Simulation summary

[r²SCAN] ZrCr₂YO₆ (space group P2₁): formation energy = -3.00 eV per atom
[r²SCAN+rVV10] Sn2Nb2O5 (space group Immm): volume per atom = 19.2 A^3/atom
[r²SCAN] PtMn₂ (space group I4/mmm): magnetic moment per atom = 0.00 μ_B/atom
[r²SCAN+rVV10] Cu₃SF (space group P1): volume per atom = 13.4 A^3/atom
[HSE06] MgCN₂ (space group Pnma): computed electronic band gap = 5.73 eV
[r²SCAN+rVV10] Si₃PCl (space group P2₁/m): volume per atom = 23.0 A^3/atom
[HSE06] Cr₂CaSe₄ (space group Fd3̄m): computed smallest direct gap = 2.11 eV
[r²SCAN+rVV10] Ni₂GeTe₅ (space group P3̄m1): formation energy = -0.18 eV per atom
[r²SCAN+U+rVV10] ZrMnPbO₅ (space group P4/nmm): largest atomic magnetic moment = 2.38 Bohr magnetons, magnetisation μ0M = 0.30 T, energy by which FM order is favored over the best competing order = 1 meV per magnetic atom
[derived from DFT (r²SCAN)] Sc₃In₃N₂O₆F₁₆ (space group P1̄), start: r²SCAN: energy gap Eg of the r²SCAN calculation used as input to G₀W₀ = 4.13 eV
[r²SCAN] MoPdBa₂Te₄ (space group P1̄): volume per atom = 33.4 A^3/atom
[r²SCAN+rVV10] RuSc₂FeTe₆ (space group R3̄): largest atomic magnetic moment = 3.49 Bohr magnetons, magnetisation μ0M = 0.00 T, abs((N_↑ − N_↓)/(N_↑ + N_↓)) at EF = 0.00 %, energy by which FM order is favored over the best competing order = -6 meV per magnetic atom
[r²SCAN] orthorhombic PdSi, spin-unpolarized: volume per atom = 14.8 A^3/atom; vs measured: PdSi (Pnma): volume = 14.65 Å³/atom (diffraction)
[r²SCAN] CoNiB (space group Fmmm), (111) surface: E_surf = 2.67 J/m^2
[r²SCAN+rVV10] Sc3Se3S (space group Cm): crystal density = 4.36 g/cc, energy relative to the most stable decomposition products = 11 meV atom⁻¹, cohesion energy = 5.44 eV per atom, density of states at the Fermi level = 0.33 per eV per atom
[r²SCAN] Ti₄ZrLa₂N₈ (space group I4/mmm): volume per atom = 12.6 A^3/atom
[r²SCAN+rVV10] Mg2SbI (space group I-42d): modulus of rigidity = 8 GPa, elastic modulus (E) = 22 GPa
[r²SCAN+rVV10] WIrSe₅ (space group P1̄): formation energy = -0.37 eV per atom
[r²SCAN] WNbSrTe₅ (space group P2₁/m): formation energy = -0.67 eV per atom
[r²SCAN] ScZrTa2Fe8 (space group P3m1): magnetic moment per atom = 1.27 μ_B/atom
[r²SCAN+U] MnInMoO4 (space group Imma): bulk modulus = 153 GPa
[r²SCAN] IrCo (space group P6₃/mmc): modulus of rigidity = 129 GPa, elastic modulus (E) = 336 GPa
[r²SCAN+DMFT at 600 K with a fixed double counting, paramagnetic] GaMn₃SiTe₆ (space group P31c), double counting: fixed, bands: r2scan, kelvin: 600: Eg (DMFT, paramagnetic) = 0.0 eV, maximum persistent local moment μ_loc (one Cartesian component, paramagnetic DMFT) = 4.32 Bohr magnetons, largest single-axis instantaneous local moment from dynamical mean-field theory = 4.38 Bohr magnetons
[r²SCAN] InScN (space group P3m1): formation energy = -1.08 eV per atom